Calculated properties

At the DFT (LDA) level, cubic potassium tantalate (starting from the Pm-3m structure) shows an average high-frequency dielectric constant of 5.476, a mean long-wavelength refractive index of 2.340 and an extraordinary minus ordinary refractive index of 0.000. As measured, KTaO3 (Pm-3m) has an electronic permittivity of 4.3 (single crystal, infrared reflectivity) and a refractive index of 2.2 (at 632.8 nm).
At the r²SCAN+D3(BJ) level, La2SeSF2 (space group Imm2) shows an average high-frequency dielectric constant of 5.514 and a mean long-wavelength refractive index of 2.348.
At the DFT-PBEsol level, TlGaCl5F (space group P1, #1) (remark: doubtful) shows an average high-frequency dielectric constant of 5.077 and a mean long-wavelength refractive index of 2.253.
According to DFT-PBEsol, In2PbI6 (space group R3) (remark: doubtful) has an average high-frequency dielectric constant of 6.520 and a mean long-wavelength refractive index of 2.554.
At the DFT (LDA) level, CaZnBr2 (space group R-3m, #166) shows an average high-frequency dielectric constant of 3.548, a mean long-wavelength refractive index of 1.884 and an extraordinary minus ordinary refractive index of -0.105.
At the DFT-PBEsol level, CdZnSnSe4 (space group I-4, #82) (remark: doubtful) shows an average high-frequency dielectric constant of 8.753 and a mean long-wavelength refractive index of 2.959.
At the DFT-r2SCAN level, BeCd3Se2Te2 (space group Fmm2, #42) shows an average high-frequency dielectric constant of 7.003 and a mean long-wavelength refractive index of 2.646.
At the r²SCAN+D3(BJ) level, Sr3SeTe2 (space group Immm) shows an average high-frequency dielectric constant of 5.137 and a mean long-wavelength refractive index of 2.266.
At the DFT-r2SCAN level, ZnSiPAs (space group Cc, #9) shows an average high-frequency dielectric constant of 10.22 and a mean long-wavelength refractive index of 3.196.
At the r²SCAN+D4 level, In2H2O2SeS (space group Pm, #6) shows an average high-frequency dielectric constant of 4.675 and a mean long-wavelength refractive index of 2.162.
At the DFT (LDA) level, K2LiAlH6 (space group Fm-3m, #225) shows an average high-frequency dielectric constant of 3.728, a mean long-wavelength refractive index of 1.931 and an extraordinary minus ordinary refractive index of 0.000.
At the DFT-PBEsol level, Ba3Be3AsP2H3 (space group R3) shows an average high-frequency dielectric constant of 9.538 and a mean long-wavelength refractive index of 3.088.
At the r²SCAN+D3(BJ)-ATM level, Mg4Zn2GeO8 (space group I4/mmm, #139) shows an average high-frequency dielectric constant of 3.397, a mean long-wavelength refractive index of 1.843 and an extraordinary minus ordinary refractive index of 0.005.
According to HLE16, Cs3Rb5Se4 (space group Pm, #6) has an average high-frequency dielectric constant of 2.955 and a mean long-wavelength refractive index of 1.719.
At the DFT-PBEsol level, Cs2CuAuO4 (space group Amm2, #38) (remark: doubtful) shows an average high-frequency dielectric constant of 3.738 and a mean long-wavelength refractive index of 1.933.
At the r²SCAN+D3(BJ) level, scheelite scandium vanadate shows an average high-frequency dielectric constant of 5.550, a mean long-wavelength refractive index of 2.356 and an extraordinary minus ordinary refractive index of -0.162.
At the PBEsol+D3(BJ)-ATM level, Be2SSe (space group I-42d) (at 12 GPa) shows an average high-frequency dielectric constant of 5.973, a mean long-wavelength refractive index of 2.444 and an extraordinary minus ordinary refractive index of 0.001.
At the r²SCAN+D3(BJ) level, CsRbN3I (space group P4212) shows an average high-frequency dielectric constant of 2.821, a mean long-wavelength refractive index of 1.680 and an extraordinary minus ordinary refractive index of -0.114.
According to DFT-PBEsol, LiAuS (space group Cmme, #67) has an average high-frequency dielectric constant of 6.887 and a mean long-wavelength refractive index of 2.624.
According to AM05, BeZn2CdSe4 (space group P-42m, #111) has an average high-frequency dielectric constant of 7.009 and a mean long-wavelength refractive index of 2.647.
At the DFT-PBEsol level, Cd3BeSeTe3 (space group Pmm2, #25) (remark: doubtful) shows an average high-frequency dielectric constant of 8.340 and a mean long-wavelength refractive index of 2.888.
According to DFT-PBEsol, Rb4AuICl2 (space group P2/m) has an average high-frequency dielectric constant of 2.875 and a mean long-wavelength refractive index of 1.696.
According to SOGGA11, CsLiGeF6 (space group P312, #149) has an average high-frequency dielectric constant of 1.887, a mean long-wavelength refractive index of 1.373 and an extraordinary minus ordinary refractive index of 0.008.
According to DFT-PBEsol, Rb2K2BeP2 (space group R-3m) (remark: doubtful) has an average high-frequency dielectric constant of 4.478 and a mean long-wavelength refractive index of 2.116.